Task: estimate the r²SCAN+rVV10, from the Fermi surface result for Ca7Zn4Ga4 (Imm2).
Answer: average Drude plasma frequency 3.64 eV

Q: What does BEEF-vdW against the same mixture give for NiAs-type IrSb (compare: mixture)?
A: The ΔE vs. competing-phase mixture (BEEF-vdW) is 92 meV per atom.

Task: estimate the r²SCAN+rVV10 result for Cs3PSe4 (Pnma, No. 62).
Answer: volume per atom 36.6 Å³/atom

Task: estimate the r²SCAN result for scheelite-type BiLiF4.
Answer: ε∞ (r2SCAN) 2.78

Task: estimate the PBEsol, at 300 K with vibrations result for TlPdCa (P-62m, No. 189).
Answer: finite-temperature volume V at 300 K (DFT-PBEsol, vibrations included) 22.83 Å³/atom

Q: What does linear response in PBEsol give for RhLaP (P-6m2, No. 187)?
A: The electron-phonon coupling constant λ is 1.29.
In the lab, RhLaP (I41md) shows an electron–phonon coupling constant of 0.52 (by McMillan's formula, review quoting the group's 2014 measurements).

Task: estimate the r²SCAN result for Pd2SrGe2 (I4/mmm, No. 139).
Answer: ΔEf -0.73 eV/atom

Task: estimate the r²SCAN+rVV10 result for Zn2NH2F3 (P2221, No. 17).
Answer: magnetic moment per atom 0.00 Bohr magnetons per atom

Q: What does r²SCAN+D4 give for AgI (R3m)?
A: The ρ is 6.06 g/cm³ and the energy above the lowest-energy combination of other phases is 34 meV per atom.
In experiments on AgI (β), the density is 5.67 g/cm³ (β form or βγ mixture at ordinary temperature).

Q: What does r²SCAN+rVV10 give for Ga2CaI4 (C2/m, No. 12)?
A: The computed Eg is 2.23 eV.

Task: estimate the r²SCAN result for IrYP (I41md, No. 109).
Answer: ρ 9.26 g/cm³, energy of cohesion 6.22 eV/atom and D(EF) 0.45 per eV per atom

Task: estimate the r²SCAN+rVV10 result for beta-AlLuB4 (wavelength: 633, thickness: 10).
Answer: chroma √(a*² + b*²) 4, α_sol (flat surface) 46 %, light transmittance τv of a layer of thickness 10 nm under daylight illumination 40 %, hyperbolic window width ΔE 0.00 eV and polarised reflectance contrast ΔR at 633 nm 35 points

Q: What does r²SCAN+rVV10 give for AgCsH2 (I4/mcm, No. 140)?
A: The ρ is 4.58 g/cm³, the energy above the lowest-energy combination of other phases is 33 meV per atom and the energy of cohesion is 2.27 eV/atom.

Q: What does r²SCAN+rVV10 give for Pt2Pr2Te (R-3m, No. 166)?
A: The ωp (maximum over directions) is 0.60 eV and the ħω_p,max − ħω_p,min is 0.09 eV.

Q: What does r²SCAN give for LaCaH5 (R-3m, No. 166)?
A: The highest Γ-point phonon frequency without LO–TO splitting is 1156 cm-1, the position of the strongest IR band is 622 cm-1, the ratio of strongest-line to total infrared intensity (I_max/I_tot) is 63 %, the band strength A of the most intense infrared absorption is 11957 km/mol per formula unit and the volume-normalized sum of all IR mode intensities is 220.17 km/mol per Å³.

Q: What does r²SCAN, of the electrons alone, at long wavelengths give for potassium difluoroiodate (Pca21, No. 29)?
A: The Δn is 0.092 and the refractive index is 1.653.
Experimentally, it has a refractive index of 1.597 (at 1064 nm, greatest principal value).

Q: What does r²SCAN give for CaAl2O(BO3)2 (R32)?
A: The ρ is 2.41 g/cm³, the energy above the lowest-energy combination of other phases is 28 meV per atom and the energy of cohesion is 6.52 eV/atom.

Q: What does r²SCAN, of the electrons alone, at long wavelengths give for chalcopyrite In0.5Al0.5As?
A: The Δn is 0.037 and the refractive index is 3.130.

Task: estimate the GGA-PBE result for Bi3YTe4 (Pm-3m, No. 221).
Answer: magnetic moment per atom 0.00 Bohr magnetons per atom

Task: estimate the HSE06, on the structure from r²SCAN, of the electrons alone, at long wavelengths result for NaBaLuF6 (P312).
Answer: n_HSE06 1.401 and Δn (HSE06) 0.001

Task: estimate the r²SCAN result for PtGe2O6 (P-31m, No. 162).
Answer: volume per atom 9.7 Å³/atom

Task: estimate the HSE result for RuNa2ONBr5 (Pnma, No. 62).
Answer: computed Eg 3.11 eV

Q: What does GGA-PBEsol give for rock-salt niobium carbide (wavelength: 633, thickness: 10)?
A: The minimum plasma energy over polarizations is 7.58 eV, the second-highest principal plasma energy divided by the highest is 1, the 633 nm reflectivity is 43 %, the Q_LSP (−ε′/ε″) at 633 nm is 0.04, the CIE L* is 70 and the a* (CIE 1976 L*a*b*) is 0.00.

Q: What does GGA-PBEsol give for NbTiS2 (P-6m2, No. 187)?
A: The electrical resistivity due to phonon scattering at 300 K along the least resistive direction is 12.96 μΩ·cm, the resistivity anisotropy ρ_max/ρ_min is 1.37, the resistivity due to phonon scattering at 77 K, calculated with Ziman's formula is 1.31 μΩ·cm, the relative temperature coefficient of the electron-phonon resistivity, d(ln ρ)/dT, at 300 K is 0.41 % per K, the Drude transport lifetime τtr at T = 300 K is 14.6 fs and the Drude plasma frequency ωp from PBEsol is 4.60 eV.

Task: estimate the r²SCAN, harmonic result for CaLi2F4 (I4/mmm, No. 139).
Answer: r2SCAN wavenumber of the lowest Γ-point optical phonon (negative when imaginary) 113 cm-1, highest zone-centre mode frequency from r²SCAN, neglecting LO–TO splitting 553 cm-1, r2SCAN frequency of the softest cell-doubling mode (imaginary shown as negative) 43 cm-1, largest imaginary phonon frequency (r2SCAN, given as negative, 0 if none) 0 cm-1, r²SCAN maximum phonon frequency ω_max 674 cm-1 and centre of gravity of the r²SCAN vibrational density of states 297 cm-1

Task: estimate the r²SCAN+rVV10 result for K3AuS3 (P42/mnm).
Answer: magnetic moment per atom 0.00 Bohr magnetons per atom

Q: What does GGA-PBEsol give for zinc selenite (P21/c, No. 14)?
A: The volume per atom is 13.3 Å³/atom.
Measurements on ZnSeO3 (Pbca) find a volume of 13.40 Å³/atom (diffraction).

Task: estimate the r²SCAN result for PtSrP (P213, No. 198).
Answer: current spin polarization (I_maj − I_min)/(I_maj + I_min) 0.0 %, lowest plasma frequency ωp along any direction 1.38 eV, ωp (maximum over directions) 1.38 eV, ρλ 77.2 10⁻¹⁶ Ω m², minimum ρλ over the transport axes 77.2 10⁻¹⁶ Ω m² and highest ρλ among the transport axes 77.2 10⁻¹⁶ Ω m²

Task: estimate the GGA-PBEsol result for CuSrSbF (P4/nmm, No. 129).
Answer: volume per atom 20.1 Å³/atom

Q: What does a learned potential, harmonic, on a structure that the potential relaxed and DFT didn't give for LiTa3Au2H4 (P4/mmm) (element: H)?
A: The frequency of the softest zone-centre optic mode with a machine-learning interatomic potential (negative when imaginary) is 50 cm-1, the highest Γ-point phonon frequency without LO-TO splitting (machine-learning potential) is 1373 cm-1, the minimum phonon frequency over cell-doubling q-points with a machine-learned interatomic potential (negative values denote imaginary frequencies) is 30 cm-1, the wavenumber of the largest imaginary mode from a machine-learned force field (written as negative, 0 if absent) is 0 cm-1, the MLIP maximum phonon frequency is 1416 cm-1 and the MLIP-predicted mean phonon wavenumber is 603 cm-1.

Task: estimate the r²SCAN result for NaCl-type yttrium phosphide.
Answer: phonon-limited resistivity at 300 K along the most conductive direction (r2SCAN) 34.50 μΩ·cm, ratio of the largest to the smallest principal resistivity calculated with r2SCAN 1, ρph(77 K) from Ziman's formula with r2SCAN 2.62 μΩ·cm, temperature coefficient of the phonon-limited resistivity at 300 K in r2SCAN 0.406 % per K, Drude relaxation time at 300 K (r2SCAN) 49.6 fs and Drude plasma frequency calculated with r2SCAN 1.69 eV

Task: estimate the DD-RSH-CAM result for CaLiP (Pnma, No. 62).
Answer: computed Eg 2.23 eV